DFT results

Calculations on AlPO4 (I-4) with r²SCAN yield a lattice constant a of 4.997 Å, a lattice constant c of 7.385 Å, a density of 2.196 g/cm³, a mean distance to the nearest neighbour of 1.562 Å, a shortest distance from P to its first shell of neighbours of 1.527 Å and a longest distance from P to its first shell of neighbours of 1.527 Å. As measured, it has a = 4.85, c = 6.6 Å (diffraction). As measured, AlPO4 (trigonal, P3121) has a density of 2.56 g/cm³ (single crystal, 298 K).
With LDA, we obtain for geikielite (magnesium titanium trioxide) (#148) (remark: doubtful) a hole mass (harmonic mean over directions) of 1.999 m_e.